Relaxed structures from a DFT study of Mn on Pb's site in Pb2ZrTiO6 (R3m)

They can include metastable forms and reference structures, such as a clean host or a free molecule. Learned potentials proposed many of the starting structures, and made any amorphous part.

A periodic cell (MnO36Pb11Ti6Zr6, charge -1, net moment 4 μB), relaxed in HSE06 with forces of up to 0.11 eV/Å left:
60
Lattice="5.7339 -6.621 -4.7477 -2.867 8.2762 -4.7477 5.7339 6.621 4.7477" pbc="T T T"
Mn 2.576 2.051 -9.045
O 4.12 2.511 -7.711
Ti 2.86 1.689 -6.267
O 7.133 5.653 -5.389
O 4.325 0.606 -5.324
O 1.456 5.738 -5.344
O 4.34 5.672 -5.293
O 5.7 -1.831 -5.202
O 2.697 3.215 -5.124
Pb 3.046 -1.459 -4.87
Pb 0.209 3.401 -4.913
Pb 5.873 3.441 -4.841
Zr 5.807 0.047 -3.907
Zr 2.913 4.992 -3.909
Zr 8.651 5.026 -3.924
O 8.419 6.834 -3.075
O 4.284 -0.901 -2.862
O 5.713 1.769 -2.929
O 1.209 4.212 -2.87
O 6.954 4.234 -2.89
O 2.766 6.735 -2.894
O 1.421 9.053 -2.851
O 4.105 9.113 -2.851
O 7.213 -0.98 -2.796
O 4.228 4.005 -2.759
O 6.997 9.04 -2.702
Pb 3.147 1.8 -2.569
Pb 5.647 -3.029 -2.511
Pb 8.92 1.798 -2.496
Pb 0.165 6.693 -2.474
Pb 5.936 6.727 -2.501
Ti 2.776 -1.649 -1.507
Ti 8.598 -1.581 -1.482
Ti 0.118 3.308 -1.529
Ti 5.804 3.346 -1.496
Ti 2.941 8.267 -1.489
O 1.542 2.491 -0.7
O 4.41 2.327 -0.598
O 7.234 2.499 -0.638
O 1.454 7.342 -0.594
O 4.264 7.438 -0.556
O 2.972 -0.11 -0.502
O 10.235 2.115 -0.493
O 7.172 7.178 -0.537
O 2.728 9.857 -0.48
O 4.399 12.289 -0.491
O 8.638 -0.148 -0.413
O 5.599 4.839 -0.43
Pb 5.583 0.049 -0.042
Pb 2.998 4.984 -0.036
Zr 2.787 1.615 0.786
Zr 8.5 1.727 0.877
Zr 5.811 6.606 0.907
O 3.021 3.38 1.752
O 5.679 8.409 1.789
O 8.673 3.41 1.87
O 4.194 5.792 1.926
O 7.232 5.721 2.003
O 4.149 10.655 2.083
Pb 5.463 3.262 2.213

A periodic cell (MnO36Pb11Ti6Zr6, charge +5), relaxed in HSE06 with forces of up to 0.20 eV/Å left:
60
Lattice="5.7339 -6.621 -4.7477 -2.867 8.2762 -4.7477 5.7339 6.621 4.7477" pbc="T T T"
O 1.871 2.447 -7.861
O 4.281 2.394 -7.899
O 3.065 -0.034 -7.336
Ti 2.877 1.591 -6.209
O 5.755 -1.706 -5.25
O 4.42 0.964 -5.293
O 2.95 3.31 -5.305
O 7.165 5.736 -5.281
O 4.306 5.859 -5.267
O 1.451 5.929 -5.172
O 4.747 -4.431 -5.112
Pb 5.74 3.45 -4.816
Mn 5.923 -5.61 -4.438
Zr 2.802 4.896 -3.944
Zr 8.615 5.152 -3.929
Zr 5.612 -0.019 -3.831
O 7.197 -0.895 -2.851
O 0.187 1.751 -2.875
O 7.286 4.049 -2.854
O 4.513 4.139 -2.879
O 3.114 -3.353 -2.806
O 5.907 1.77 -2.83
O 3.102 6.639 -2.81
O 1.547 8.925 -2.83
Pb 2.617 1.74 -2.712
Pb 8.342 1.828 -2.708
O 4.537 8.919 -2.703
O 4.214 -0.71 -2.571
O 1.541 3.996 -2.63
Pb 5.967 -3.127 -2.428
Pb 5.314 6.535 -2.355
Pb -0.091 6.683 -2.431
Ti 2.951 -1.948 -1.768
Ti -0.014 3.438 -1.664
Ti 5.688 3.248 -1.569
Ti 8.687 -1.567 -1.467
Ti 2.79 8.311 -1.488
O 5.871 5.021 -0.666
O 8.504 -0.012 -0.56
O 4.365 2.457 -0.567
O 4.416 12.274 -0.605
O 7.312 2.592 -0.527
Pb 8.301 4.988 -0.496
O 1.549 7.365 -0.493
O 4.34 7.37 -0.477
O 7.292 7.485 -0.479
O 2.997 9.82 -0.475
O 1.448 2.091 -0.429
Pb 5.475 9.833 -0.294
Pb 5.87 -0.25 -0.183
Pb 2.718 5.21 -0.093
Zr 8.606 1.574 0.742
Zr 3.116 1.848 0.94
Zr 5.711 6.629 0.974
O 4.255 5.619 1.912
O 7.258 5.583 1.886
O 2.811 3.369 2.012
O 4.438 10.656 1.963
Pb 5.769 3.582 2.303
O 5.871 6.39 4.198

A periodic cell (MnO36Pb11Ti6Zr6, net moment 3 μB), relaxed in HSE06 with forces of up to 0.21 eV/Å left:
60
Lattice="5.7339 -6.621 -4.7477 -2.867 8.2762 -4.7477 5.7339 6.621 4.7477" pbc="T T T"
O 4.163 2.412 -7.754
Ti 2.858 1.695 -6.287
O 4.346 0.819 -5.374
O 5.781 -1.694 -5.276
O 2.982 3.279 -5.339
O 7.046 5.69 -5.292
O 1.346 5.823 -5.263
O 4.259 5.813 -5.341
Pb 5.675 3.304 -4.784
Mn -1.711 7.589 -4.246
Zr 5.67 0.023 -3.906
Zr 8.55 4.91 -3.893
Zr 2.902 5 -3.899
O 8.612 6.735 -2.982
O 4.171 -0.88 -2.85
O 7.173 -0.911 -2.895
O 5.803 1.726 -2.874
O 4.396 4.047 -2.902
O 1.421 4.058 -2.903
O 4.225 9.044 -2.938
O 7.13 4.04 -2.822
O 2.922 6.701 -2.841
O 1.483 9.017 -2.832
O 7.101 9.008 -2.654
Pb 5.986 -3.234 -2.523
Pb 2.64 1.781 -2.47
Pb 8.392 1.671 -2.419
Pb 0.189 6.518 -2.447
Pb 5.747 6.809 -2.447
Ti 2.972 -1.694 -1.609
Ti 8.674 -1.634 -1.466
Ti -0.056 3.28 -1.453
Ti 5.69 3.336 -1.483
Ti 2.878 8.305 -1.502
O 2.621 -0.02 -0.556
O 4.301 2.451 -0.56
O 7.121 2.461 -0.554
O 1.472 2.598 -0.591
O 5.736 4.933 -0.555
O 4.392 7.518 -0.591
O 2.978 9.961 -0.594
O 8.486 -0.012 -0.548
O 10.018 2.532 -0.525
O 7.287 7.337 -0.548
O 1.558 7.467 -0.486
O 4.182 12.598 -0.538
Pb 5.903 0.081 -0.053
Pb 2.705 4.966 -0.051
Pb 8.428 5.117 -0.135
Pb 5.712 9.939 -0.009
Zr 2.932 1.666 0.844
Zr 8.73 1.652 0.887
Zr 5.65 6.619 0.901
O 7.188 5.672 1.785
O 2.71 3.367 1.883
O 4.176 5.693 1.895
O 5.799 8.377 1.871
O 4.412 10.745 1.861
O 8.461 3.361 1.98
Pb 5.896 3.412 2.262

A periodic cell (MnO36Pb11Ti6Zr6, charge +2, net moment 3 μB), relaxed in HSE06:
60
Lattice="5.7339 -6.621 -4.7477 -2.867 8.2762 -4.7477 5.7339 6.621 4.7477" pbc="T T T"
O 4.3 2.375 -7.69
O 3.063 -0.066 -7.153
Ti 2.845 1.662 -6.165
O 7.094 5.638 -5.402
O 2.89 3.318 -5.265
O 4.283 5.814 -5.296
O 4.673 -4.471 -5.194
O 5.763 -1.756 -5.199
O 4.437 0.969 -5.233
O 1.418 5.921 -5.183
Pb 3.016 8.062 -4.882
Pb 5.815 3.54 -4.781
Mn 5.91 -5.707 -4.309
Zr 8.635 5.521 -4.065
Zr 2.794 4.923 -3.899
Zr 5.639 0.053 -3.813
O 7.46 8.974 -2.97
O 3.17 -3.314 -2.888
O 4.497 4.142 -2.859
O 7.331 4.193 -2.939
O 3.082 6.675 -2.87
O 7.204 -0.916 -2.845
O 5.959 1.811 -2.84
Pb 8.403 2.08 -2.824
O 1.515 8.901 -2.836
O 4.382 9.098 -2.77
O 4.239 -0.698 -2.571
Pb 2.555 1.746 -2.646
O 1.545 3.989 -2.595
Pb 5.498 6.565 -2.499
Pb 5.968 -3.124 -2.438
Pb -0.07 6.809 -2.365
Ti 2.962 -1.936 -1.826
Ti 8.657 -1.535 -1.556
Ti -0.086 3.403 -1.632
Ti 5.684 3.284 -1.507
Ti 2.868 8.316 -1.544
O 4.45 12.085 -0.705
O 7.329 2.583 -0.578
O 5.887 4.947 -0.581
Pb 8.345 5.032 -0.593
O 8.461 -0.098 -0.488
O 1.548 1.867 -0.495
O 4.404 2.439 -0.52
O 1.555 7.316 -0.529
O 4.358 7.364 -0.548
O 2.97 9.773 -0.466
O 7.302 7.46 -0.406
Pb 5.439 9.894 -0.299
Pb 2.7 5.233 -0.175
O 3.097 14.211 -0.114
Zr 8.649 1.576 0.704
Zr 3.045 1.803 0.938
Zr 5.715 6.631 0.923
O 5.889 8.373 1.842
O 2.753 3.382 1.927
O 4.234 5.637 1.877
O 7.244 5.574 1.913
O 4.445 10.7 1.956
Pb 5.78 3.552 2.18

A periodic cell (MnO36Pb11Ti6Zr6, charge +5), relaxed in DD-RSH-CAM with forces of up to 0.23 eV/Å left:
60
Lattice="5.7339 -6.621 -4.7477 -2.867 8.2762 -4.7477 5.7339 6.621 4.7477" pbc="T T T"
O 4.306 2.376 -7.957
O 1.855 2.422 -7.909
O 3.112 -0.027 -7.384
Pb 3.284 5.249 -6.771
Ti 2.886 1.577 -6.395
O 3.049 3.536 -5.626
O 5.731 -1.615 -5.382
O 4.436 1.06 -5.357
O 1.629 5.879 -5.399
O 7.282 5.773 -5.264
O 4.728 -4.338 -5.149
O 4.416 5.908 -5.058
Pb 3.085 8.247 -4.762
Pb 5.788 3.377 -4.731
Mn 5.938 -5.591 -4.528
Zr 5.438 0.034 -3.851
Zr 8.711 5.08 -3.907
Zr 2.884 4.975 -3.748
O 3.125 -3.33 -2.913
O 6.787 -1.268 -2.865
O 7.281 4.039 -2.89
O 4.39 9.009 -2.862
O 5.899 1.695 -2.786
O 4.434 4.002 -2.844
O 4.008 -0.641 -2.687
Pb 8.324 1.857 -2.677
O 1.505 3.961 -2.708
O 2.964 6.63 -2.71
O 1.508 8.963 -2.748
Pb 2.52 1.732 -2.584
O 8.376 -3.287 -2.531
Pb 5.595 6.601 -2.425
Pb -0.069 6.774 -2.448
Ti 2.974 -1.98 -1.811
Ti -0.047 3.449 -1.614
Ti 5.654 3.253 -1.477
Ti 8.849 -1.618 -1.365
Ti 2.849 8.284 -1.444
O 8.487 0.002 -0.619
O 5.842 4.953 -0.626
O 7.307 7.587 -0.607
O 4.497 12.261 -0.63
O 7.301 2.582 -0.54
O 4.397 7.422 -0.536
O 3.028 9.839 -0.495
O 1.466 2.227 -0.434
O 4.393 2.438 -0.45
Pb 8.232 4.927 -0.389
O 1.606 7.354 -0.372
Pb 2.573 5.215 -0.174
Pb 5.59 9.69 -0.176
Zr 8.698 1.557 0.729
Zr 3.061 1.879 1.032
Zr 5.61 6.52 0.97
O 7.17 5.464 1.801
O 5.91 8.303 1.813
O 4.067 5.628 1.866
O 4.439 10.596 1.92
Pb 5.934 3.376 2.327
O 5.908 6.479 4.075

A periodic cell (MnO36Pb11Ti6Zr6, charge +5, net moment 2 μB), relaxed in DD-RSH-CAM with forces of up to 0.11 eV/Å left:
60
Lattice="5.7339 -6.621 -4.7477 -2.867 8.2762 -4.7477 5.7339 6.621 4.7477" pbc="T T T"
O 4.37 2.338 -7.948
O 3.105 -0.028 -7.39
Pb 3.284 5.28 -6.743
Ti 2.873 1.559 -6.386
O 3.046 3.54 -5.647
O 5.729 -1.619 -5.386
O 4.426 1.052 -5.352
O 1.628 5.888 -5.393
O 7.297 5.797 -5.259
O 4.658 -4.309 -5.194
O 4.422 5.917 -5.054
Pb 3.067 8.242 -4.752
Pb 5.79 3.368 -4.731
Mn 5.941 -5.41 -4.405
Zr 5.436 0.036 -3.858
Zr 8.705 5.072 -3.905
Zr 2.88 4.969 -3.746
O 7.534 8.992 -3.138
O 3.123 -3.344 -2.9
O 6.797 -1.258 -2.869
O 7.27 4.038 -2.894
O 4.365 9.018 -2.86
O 5.896 1.694 -2.787
O 4.428 4.002 -2.846
O 4.01 -0.654 -2.692
Pb 8.341 1.838 -2.661
O 1.487 3.952 -2.739
O 2.966 6.624 -2.711
O 1.519 8.958 -2.746
Pb 2.514 1.721 -2.572
O 8.385 -3.287 -2.518
Pb -0.079 6.803 -2.471
Pb 5.596 6.582 -2.429
Ti 2.967 -1.985 -1.813
Ti -0.062 3.461 -1.626
Ti 5.656 3.247 -1.483
Ti 8.864 -1.608 -1.371
Ti 2.852 8.27 -1.437
O 8.472 0.008 -0.631
O 5.838 4.955 -0.638
O 7.315 7.576 -0.583
O 4.492 12.255 -0.634
O 7.291 2.584 -0.539
O 4.403 7.435 -0.531
O 3.019 9.839 -0.501
O 1.501 2.297 -0.439
O 4.408 2.429 -0.446
Pb 8.241 4.902 -0.369
O 1.605 7.352 -0.367
Pb 2.558 5.2 -0.17
Pb 5.592 9.688 -0.179
Zr 8.676 1.545 0.731
Zr 3.087 1.887 1.04
Zr 5.61 6.502 0.965
O 7.173 5.432 1.773
O 4.05 5.634 1.849
O 5.915 8.263 1.851
O 4.438 10.588 1.897
Pb 5.938 3.335 2.336
O 6.03 6.503 3.96

A periodic cell (MnO36Pb11Ti6Zr6, charge +4, net moment 1 μB), relaxed in DD-RSH-CAM with forces of up to 0.16 eV/Å left:
60
Lattice="5.7339 -6.621 -4.7477 -2.867 8.2762 -4.7477 5.7339 6.621 4.7477" pbc="T T T"
O 1.77 2.43 -7.765
O 4.364 2.36 -7.797
O 3.034 -0.033 -7.326
Ti 2.842 1.62 -6.191
O 5.743 -1.763 -5.263
O 4.429 0.947 -5.302
O 3.016 3.301 -5.312
O 7.199 5.792 -5.291
O 1.492 5.855 -5.283
O 4.313 5.863 -5.276
O 4.656 -4.367 -5.228
Pb 2.969 8.035 -4.855
Pb 5.712 3.351 -4.776
Mn 5.962 -5.462 -4.254
Zr 5.612 -0.024 -3.85
Zr 2.857 4.917 -3.915
Zr 8.618 5.179 -3.927
O 7.187 -0.924 -2.864
O 5.918 1.757 -2.868
O 4.51 4.105 -2.868
O 3.057 6.65 -2.865
O 0.136 1.749 -2.816
O 7.312 4.062 -2.845
O 1.525 8.907 -2.817
O 4.346 9.016 -2.752
Pb 8.284 1.854 -2.698
O 1.567 3.975 -2.677
O 4.21 -0.76 -2.635
Pb 2.6 1.713 -2.609
Pb 5.494 6.522 -2.458
Pb -0.127 6.825 -2.457
Pb 6 -3.086 -2.352
Ti 2.956 -1.976 -1.818
Ti 0.029 3.507 -1.763
Ti 8.72 -1.56 -1.491
Ti 5.683 3.28 -1.501
Ti 2.827 8.282 -1.508
O 4.447 12.184 -0.653
O 7.291 2.537 -0.563
O 5.889 4.928 -0.573
O 8.507 -0.03 -0.537
O 4.395 2.427 -0.541
Pb 8.281 4.983 -0.478
O 1.56 7.325 -0.506
O 4.354 7.354 -0.525
O 2.987 9.785 -0.464
O 1.541 2.092 -0.434
O 7.316 7.468 -0.417
Pb 5.412 9.87 -0.296
Pb 2.731 5.245 -0.114
Zr 8.524 1.513 0.794
Zr 3.123 1.875 0.97
Zr 5.696 6.645 0.952
O 8.824 3.297 1.819
O 7.237 5.598 1.928
O 4.219 5.656 1.886
O 4.497 10.722 1.857
O 2.831 3.388 2.053
Pb 5.772 3.586 2.305
O 5.877 6.349 4.223

A periodic cell (MnO36Pb11Ti6Zr6, charge +3), relaxed in DD-RSH-CAM with forces of up to 0.19 eV/Å left:
60
Lattice="5.7339 -6.621 -4.7477 -2.867 8.2762 -4.7477 5.7339 6.621 4.7477" pbc="T T T"
O 1.829 2.45 -7.811
O 4.28 2.439 -7.846
O 3.073 -0.042 -7.351
Ti 2.873 1.629 -6.238
O 5.766 -1.686 -5.291
O 4.444 0.964 -5.314
O 2.975 3.302 -5.304
O 7.182 5.753 -5.288
O 4.313 5.853 -5.267
O 1.455 5.855 -5.231
O 4.715 -4.376 -5.134
Pb 5.713 3.384 -4.76
Pb 3.041 8.075 -4.825
Mn 5.916 -5.601 -4.441
Zr 2.814 4.919 -3.897
Zr 8.622 5.148 -3.924
Zr 5.606 -0.017 -3.819
O 7.214 -0.886 -2.879
O 0.185 1.734 -2.908
O 4.485 4.088 -2.861
O 7.277 4.052 -2.864
O 3.05 6.656 -2.851
O 5.907 1.758 -2.846
O 1.533 8.952 -2.817
O 4.408 8.995 -2.806
Pb 8.314 1.842 -2.678
O 4.217 -0.785 -2.627
Pb 2.558 1.789 -2.618
O 1.54 3.967 -2.647
Pb 5.491 6.571 -2.486
Pb 5.946 -3.154 -2.365
Pb -0.094 6.739 -2.399
Ti 2.949 -1.976 -1.783
Ti -0.037 3.419 -1.613
Ti 8.695 -1.584 -1.482
Ti 5.677 3.28 -1.508
Ti 2.843 8.305 -1.524
O 7.327 2.556 -0.574
O 5.891 4.928 -0.588
O 4.418 12.257 -0.612
O 8.491 -0.046 -0.543
O 4.376 2.446 -0.534
Pb 8.279 4.988 -0.461
O 1.579 7.357 -0.52
O 4.373 7.372 -0.538
O 7.318 7.461 -0.502
O 3.021 9.806 -0.482
O 1.457 2.15 -0.438
Pb 5.454 9.816 -0.221
Pb 2.716 5.261 -0.105
Zr 8.642 1.554 0.746
Zr 5.707 6.609 0.929
Zr 3.072 1.865 0.968
O 8.797 3.267 1.907
O 4.25 5.644 1.903
O 7.255 5.563 1.872
O 4.449 10.64 1.946
O 2.819 3.396 2.031
Pb 5.777 3.559 2.313
O 5.889 6.429 4.221

A periodic cell (MnO36Pb11Ti6Zr6, charge +3, net moment 2 μB), relaxed in DD-RSH-CAM with forces of up to 0.13 eV/Å left:
60
Lattice="5.7339 -6.621 -4.7477 -2.867 8.2762 -4.7477 5.7339 6.621 4.7477" pbc="T T T"
O 1.775 2.42 -7.759
O 4.353 2.402 -7.813
O 3.076 -0.037 -7.365
Ti 2.855 1.624 -6.223
O 5.774 -1.691 -5.302
O 4.44 0.947 -5.315
O 2.987 3.285 -5.294
O 7.17 5.743 -5.282
O 1.464 5.822 -5.26
O 4.307 5.847 -5.269
O 4.651 -4.347 -5.18
Pb 5.685 3.368 -4.771
Pb 3.053 8.109 -4.791
Mn 5.925 -5.388 -4.291
Zr 2.812 4.914 -3.892
Zr 8.608 5.141 -3.925
Zr 5.601 -0.012 -3.836
O 7.191 -0.923 -2.888
O 0.182 1.715 -2.894
O 7.278 4.041 -2.861
O 4.485 4.087 -2.864
O 5.905 1.746 -2.849
O 3.047 6.642 -2.845
O 1.553 8.948 -2.815
O 4.378 8.981 -2.837
Pb 8.316 1.833 -2.675
O 1.526 3.959 -2.67
O 4.227 -0.824 -2.647
Pb 2.54 1.774 -2.605
Pb 5.497 6.558 -2.489
Pb -0.135 6.77 -2.443
Pb 5.96 -3.048 -2.329
Ti 2.938 -1.986 -1.793
Ti -0.053 3.432 -1.634
Ti 8.723 -1.587 -1.482
Ti 5.68 3.276 -1.519
Ti 2.843 8.297 -1.516
O 8.471 -0.048 -0.554
O 7.312 2.541 -0.573
O 5.887 4.925 -0.597
O 4.412 12.274 -0.612
O 4.405 2.434 -0.525
O 1.583 7.358 -0.506
O 4.381 7.38 -0.542
O 7.322 7.445 -0.484
O 3.033 9.81 -0.491
O 1.506 2.212 -0.44
Pb 8.281 4.973 -0.434
Pb 5.462 9.824 -0.23
Pb 2.677 5.242 -0.127
Zr 8.637 1.544 0.742
Zr 5.704 6.601 0.916
Zr 3.104 1.874 0.974
O 7.261 5.54 1.838
O 8.764 3.246 1.909
O 4.252 5.651 1.914
O 4.454 10.647 1.911
O 2.838 3.399 2.038
Pb 5.787 3.555 2.309
O 5.985 6.429 4.197

A periodic cell (MnO36Pb11Ti6Zr6, charge +2, net moment 1 μB), relaxed in DD-RSH-CAM with forces of up to 0.17 eV/Å left:
60
Lattice="5.7339 -6.621 -4.7477 -2.867 8.2762 -4.7477 5.7339 6.621 4.7477" pbc="T T T"
O 4.164 2.367 -7.813
Ti 2.834 1.71 -6.343
O 4.423 0.77 -5.5
O 5.872 -1.639 -5.373
O 3.018 3.238 -5.357
O 1.362 5.742 -5.353
O 7.072 5.721 -5.297
O 4.265 5.824 -5.318
Pb 5.675 3.314 -4.77
Pb -0.023 3.383 -4.727
Mn -1.705 7.586 -4.282
Zr 8.547 4.882 -3.864
Zr 2.887 4.967 -3.949
Zr 5.682 0.025 -3.846
O 1.394 4.037 -2.951
O 8.654 6.761 -3.044
O 4.154 -0.896 -2.872
O 7.169 -0.902 -2.88
O 5.752 1.74 -2.89
O 4.345 4.045 -2.881
O 4.228 8.92 -2.913
O 7.094 4.064 -2.798
O 2.617 6.644 -2.825
O 1.512 9.092 -2.82
O 7.121 8.994 -2.682
Pb 6.011 -3.193 -2.527
Pb 8.433 1.66 -2.374
Pb 2.729 1.868 -2.442
Pb 5.763 6.812 -2.429
Pb 0.378 6.525 -2.218
Ti 2.988 -1.742 -1.645
Ti -0.051 3.224 -1.479
Ti 5.702 3.358 -1.484
Ti 2.914 8.386 -1.5
Ti 8.678 -1.625 -1.435
O 8.506 0.004 -0.553
O 4.278 2.438 -0.582
O 1.452 2.565 -0.612
O 7.298 7.316 -0.591
O 4.345 7.465 -0.612
O 2.96 9.943 -0.561
O 2.648 -0.093 -0.475
O 7.086 2.415 -0.549
O 10.022 2.544 -0.502
O 5.732 4.909 -0.521
O 1.51 7.46 -0.514
O 4.188 12.608 -0.516
Pb 5.857 0.139 -0.055
Pb 8.407 5.113 -0.139
Pb 2.79 5.001 -0.01
Zr 2.953 1.693 0.858
Zr 8.718 1.652 0.887
Zr 5.659 6.65 0.905
O 7.161 5.67 1.805
O 2.71 3.382 1.89
O 4.189 5.7 1.904
O 5.751 8.39 1.892
O 4.39 10.736 1.866
O 8.432 3.353 1.969
Pb 5.832 3.537 2.253

A periodic cell (MnO36Pb11Ti6Zr6, charge +1, net moment 4 μB), relaxed in DD-RSH-CAM with forces of up to 0.14 eV/Å left:
60
Lattice="5.7339 -6.621 -4.7477 -2.867 8.2762 -4.7477 5.7339 6.621 4.7477" pbc="T T T"
O 4.201 2.355 -7.781
Ti 2.857 1.686 -6.27
O 5.803 -1.651 -5.352
O 4.323 0.817 -5.359
O 2.992 3.275 -5.359
O 7.078 5.731 -5.299
O 1.371 5.801 -5.317
O 4.275 5.815 -5.342
Pb 5.637 3.289 -4.766
Mn -1.722 7.596 -4.28
Zr 5.65 0.027 -3.881
Zr 8.534 4.871 -3.884
Zr 2.905 5.009 -3.912
O 8.672 6.736 -3.011
O 4.157 -0.889 -2.851
O 7.171 -0.905 -2.911
O 5.794 1.736 -2.892
O 4.371 4.037 -2.901
O 1.396 4.091 -2.922
O 2.855 6.696 -2.851
O 4.249 8.994 -2.917
O 1.542 9.083 -2.856
O 7.095 4.061 -2.814
O 7.151 8.996 -2.701
Pb 5.989 -3.22 -2.49
Pb 8.407 1.658 -2.377
Pb 2.682 1.834 -2.446
Pb 5.731 6.812 -2.43
Pb 0.267 6.475 -2.329
Ti 2.983 -1.717 -1.627
Ti 8.679 -1.634 -1.454
Ti -0.063 3.255 -1.464
Ti 5.699 3.348 -1.485
Ti 2.885 8.327 -1.524
O 8.499 0.001 -0.559
O 4.287 2.447 -0.585
O 7.104 2.452 -0.559
O 1.45 2.587 -0.6
O 7.266 7.34 -0.578
O 1.496 7.431 -0.575
O 4.35 7.494 -0.592
O 2.955 9.947 -0.591
O 2.617 -0.046 -0.521
O 10.023 2.531 -0.517
O 5.733 4.926 -0.542
O 4.19 12.609 -0.514
Pb 8.412 5.115 -0.126
Pb 5.901 0.093 -0.035
Pb 2.733 4.996 -0.015
Pb 5.708 9.953 0.031
Zr 2.961 1.694 0.848
Zr 8.74 1.645 0.904
Zr 5.648 6.628 0.907
O 7.178 5.677 1.789
O 2.729 3.374 1.888
O 4.178 5.706 1.905
O 5.8 8.384 1.881
O 4.379 10.696 1.856
O 8.452 3.364 1.987
Pb 5.861 3.439 2.275

A periodic cell (MnO36Pb11Ti6Zr6, charge -1, net moment 4 μB), relaxed in DD-RSH-CAM with forces of up to 0.11 eV/Å left:
60
Lattice="5.7339 -6.621 -4.7477 -2.867 8.2762 -4.7477 5.7339 6.621 4.7477" pbc="T T T"
O 4.084 2.444 -7.784
Ti 2.852 1.709 -6.282
O 7.118 5.659 -5.37
O 5.736 -1.781 -5.273
O 4.329 0.627 -5.299
O 4.327 5.74 -5.295
O 1.437 5.771 -5.324
O 2.705 3.265 -5.192
Pb 0.213 3.377 -4.851
Pb 3.055 -1.408 -4.835
Pb 5.854 3.431 -4.782
Mn 8.242 8.626 -4.379
Zr 5.833 0.052 -3.886
Zr 2.92 5.001 -3.902
Zr 8.647 5.025 -3.921
O 8.393 6.782 -3.02
O 4.325 -0.946 -2.889
O 5.707 1.747 -2.901
O 1.259 4.138 -2.894
O 6.998 4.158 -2.9
O 2.768 6.717 -2.861
O 1.409 9.015 -2.903
O 4.116 9.075 -2.866
O 7.259 -0.974 -2.818
O 4.277 3.998 -2.83
O 6.999 9.019 -2.754
Pb 5.609 -3.037 -2.463
Pb 3.144 1.802 -2.513
Pb 8.928 1.816 -2.464
Pb 5.941 6.75 -2.475
Pb 0.145 6.683 -2.41
Ti 2.77 -1.652 -1.5
Ti 8.602 -1.577 -1.475
Ti 0.114 3.312 -1.519
Ti 5.81 3.349 -1.488
Ti 2.945 8.254 -1.487
O 1.519 2.491 -0.678
O 2.976 -0.06 -0.582
O 4.381 2.386 -0.61
O 7.21 2.499 -0.609
O 1.442 7.386 -0.591
O 2.728 9.885 -0.551
O 8.734 -0.119 -0.452
O 10.205 2.201 -0.498
O 5.633 4.867 -0.485
O 7.147 7.243 -0.529
O 4.249 7.454 -0.533
O 4.359 12.364 -0.496
Pb 5.554 0.039 -0.001
Pb 3.003 4.947 0.012
Zr 2.755 1.599 0.79
Zr 8.483 1.748 0.894
Zr 5.816 6.591 0.907
O 3.001 3.339 1.784
O 5.667 8.366 1.829
O 8.666 3.389 1.924
O 4.23 5.722 1.91
O 7.282 5.72 1.939
O 4.198 10.636 2.011
Pb 5.43 3.234 2.266

A periodic cell (MnO36Pb11Ti6Zr6, charge +5, net moment 2 μB), relaxed in DD-RSH-CAM with forces of up to 0.12 eV/Å left:
60
Lattice="5.7339 -6.621 -4.7477 -2.867 8.2762 -4.7477 5.7339 6.621 4.7477" pbc="T T T"
O 4.403 2.338 -7.791
O 1.794 2.429 -7.771
O 3.006 -0.035 -7.309
Ti 2.801 1.613 -6.182
O 4.407 0.941 -5.304
O 3.002 3.292 -5.293
O 7.17 5.781 -5.29
O 1.469 5.876 -5.255
O 4.294 5.874 -5.3
O 4.702 -4.366 -5.219
O 5.744 -1.765 -5.231
Pb 3.011 8.019 -4.913
Pb 5.699 3.409 -4.804
Mn 6.01 -5.485 -4.252
Zr 2.807 4.878 -3.985
Zr 5.59 -0.023 -3.893
Zr 8.596 5.185 -3.931
O 7.168 -0.928 -2.868
O 7.308 4.047 -2.872
O 4.52 4.14 -2.889
O 5.904 1.763 -2.847
O 3.145 6.629 -2.844
O 1.561 8.882 -2.813
O 0.102 1.771 -2.75
Pb 8.312 1.843 -2.726
O 1.566 3.989 -2.663
O 4.428 8.976 -2.706
O 4.213 -0.766 -2.637
Pb 2.643 1.762 -2.557
Pb -0.175 6.84 -2.483
Pb 6.041 -3.035 -2.444
Pb 5.287 6.381 -2.309
Ti 2.969 -1.974 -1.832
Ti 0.004 3.528 -1.779
Ti 8.726 -1.559 -1.487
Ti 5.729 3.18 -1.543
Ti 2.806 8.304 -1.488
O 5.885 5.001 -0.652
O 4.438 12.187 -0.67
O 8.498 -0.007 -0.559
O 4.406 2.427 -0.562
O 7.271 2.554 -0.553
Pb 8.287 5.002 -0.499
O 1.567 7.344 -0.476
O 4.35 7.338 -0.496
O 2.997 9.792 -0.464
O 1.606 2.033 -0.418
O 7.282 7.482 -0.403
Pb 5.403 9.917 -0.359
Pb 2.704 5.226 -0.095
Zr 8.562 1.492 0.809
Zr 3.162 1.866 0.98
Zr 5.714 6.697 1.011
O 8.828 3.279 1.835
O 7.229 5.577 1.909
O 4.227 5.655 1.892
O 4.48 10.755 1.866
O 2.82 3.398 2.039
Pb 5.786 3.627 2.285
O 5.867 6.311 4.253
